Simulation summary

| Compound | Space group | Case | Functional | Remark | Result | experimental value |
|---|---|---|---|---|---|---|
| Pd9WLi2 | P4/mmm, no. 123 | - | HSE06 | - | N(E) within ~0.4 eV of E_F 0.523 states/eV per atom | - |
| La3GeN | C2/m | - | HSE06 | - | N(E) within ~0.4 eV of E_F 0.605 states/eV per atom | - |
| AlY4S6 | C2, no. 5 | - | LAK | - | N(E) within ~0.4 eV of E_F 0.404 states/eV per atom | - |
| ordered SnS0.5Se1.5 | P-1, no. 2 | - | PET-OMat-S+D3(BJ) (machine-learned potential) | - | lowest zone-center optical phonon frequency (negative if imaginary) 71.27 cm^-1 | - |
| TiZrHf4S2Se10 | P1, no. 1 | - | r²SCAN+D3(BJ) | - | V/N 24.2 Å3/atom | - |
| rutile-type IrO2 | - | lithium replacing iridium (Li_Ir), 1-in-8 replacement | rMS-RPBEl | doubtful: it includes the strain energy of another functional's geometry | ΔE_sub -2.02 eV | - |
| rock-salt CsF | Fm-3m | - | HSE06 | - | calculated E_g 7.39 eV | band gap 9.9 eV |
| PdPtCo2Si2 | P4mm, no. 99 | iron replacing cobalt (Fe_Co), doped with 25% iron | LDA | - | N(E) within ~0.4 eV of E_F 0.686 states/eV per atom; degree of spin polarisation around E_F -48.84 %; net μ_spin per cell 3.345 μ_B; maximum local spin moment 2.015 μ_B | - |
| Bi5SbS3Te6 | - | neutral Bi-on-S antisite (site 2 of 3) in a sheet, 30-atom cell | r2SCAN | doubtful: the moment doesn't fit the electron count, so bands are partly filled on this k-mesh | calculated widest band gap in the vicinity of the Fermi level 0.983 eV; calculated ε(lowest unoccupied) − ε(highest occupied) 0.000 eV | - |
| ordered TiPdNiIn0.5Al0.5 | P-4m2, no. 115 | neutral nickel on the indium site (Ni_In), cell size N_atoms = 32 | HISS | doubtful: the average over energy may be far from the value at the Fermi level itself, and can even change the other way | N(E) within ~0.4 eV of E_F 0.454 states/eV per atom | - |
| D019 WIr3 | P63/mmc | Zn substituting for Ir, 1 in 18 | r2SCAN | - | ΔE_sub 0.87 eV | - |
| AlAu5 | - | (10-10)-cut slab, thickness ≈ 13 Å, indexed as {11-20} in the underlying hexagonal cell, Cu substituted for the outermost Au | HISS | - | workfunction 4.59 eV | - |
| Cu6Pd5Pt | Cmmm, no. 65 | (010) slab, 6.3 Å thick film | HSE06 | - | N(E) within ~0.2 eV of E_F 0.308 states/eV per atom | - |
| PtCoF6 | P-31c, no. 163 | chromium replacing cobalt (Cr_Co), doped with 25% chromium | r2SCAN | - | net μ_spin per cell 11 μ_B; maximum local spin moment 2.687 μ_B | - |
| BiScPbSrO6 | R3, no. 146 | - | PBEsol | doubtful: the cell and its end members may not have kept one structure | ΔE_mix vs. R-3 Sr2ScBiO6 and R-3 Pb2ScBiO6 -3.270 meV per atom | - |
| ordered Cd0.25Hg0.5Zn0.25S | P3m1, no. 156 | (11-20) slab, 8.1 Å thick film | r2SCAN | - | surface energy per unit area 0.28 J/m² | - |
| Al4CuRu | P4/mmm, no. 123 | (101) slab, 13.4 Å thick film | LDA | doubtful: it includes the strain energy of another functional's geometry | surface energy per unit area 1.39 J/m² | - |
| NiCoRuSi2 | Pmma | - | optB88-vdW | - | N(E) within ~0.4 eV of E_F 0.606 states/eV per atom | - |
| ordered Cd0.2Hg0.8S0.2Te0.8 | Imm2, no. 44 | (010) slab, 11.3 Å thick film | PET-OMat-S+D3(BJ) (machine-learned potential) | - | surface energy per unit area 0.30 J/m² | - |
| NiPdPtFe | I-4m2, no. 119 | (100) slab, 5.7 Å thick film | PBEsol | - | magnetic moment 1.20 μ_B/atom | - |
| ordered Ta1.75Nb0.25N | P3m1, no. 156 | carbon replacing nitrogen (C_N) (site 4 of 4), 1-in-16 replacement | r2SCAN | - | ΔE_sub 0.39 eV | - |
| Co2Yb | Fd-3m, no. 227 | neutral missing ytterbium atom (V_Yb), cell size N_atoms = 24 | PBEsol | doubtful | N(E) within ~0.4 eV of E_F 2.699 states/eV per atom; net μ_spin per cell 22.66 μ_B | - |
| Sn2BeMgAs4 | I-4, no. 82 | - | HISS | - | calculated E_g 1.55 eV | - |
| β-CaB4O7 | - | cadmium replacing boron (Cd_B) (site 2 of 2), 1-in-16 replacement | r²SCAN+D3(BJ) | - | net μ_spin per cell 1 μ_B; maximum local spin moment 0.503 μ_B | - |
| SnSSe | - | two-dimensional structure | LDA | - | electron affinity (EA) 5.42 eV | - |
| Sc5Ga2Sn | Fmmm | neutral Sn vacancy, 32-atom cell, from the pure elements | r²SCAN+SOC | - | ΔE_f 3.87 eV | - |
| MgYPd5P2 | P4/mmm | neutral O interstitial, 36-atom cell, from the pure elements | TM | doubtful: it includes the strain energy of another functional's geometry | ΔE_f -0.60 eV | - |
| InCu3 | I4/mmm, no. 139 | (100) slab, 9.5 Å thick film | PBEsol | - | surface energy per unit area 1.38 J/m² | - |
| ordered In0.5Ga0.5Se | C2/m, no. 12 | two-dimensional structure, 2L | rev-vdW-DF2 | - | valence band maximum below the vacuum level 5.77 eV | - |
| Ni5Co6Ir | Immm, no. 71 | (001) slab, 10.4 Å thick film | LDA | - | magnetic moment 1.18 μ_B/atom | - |
| RuCa2H6 | Fm-3m, no. 225 | (111) slab, 12.3 Å thick film | r2SCAN | - | electron affinity (EA) 1.24 eV | - |
| GeCu2O4 | C2/c, no. 15 | - | BEEF-vdW | - | maximum local spin moment 0.581 μ_B | GeCu2O4 (I41/amd): ordered moment 0.89 μB (for Cu, 2 K, neutron powder diffraction) |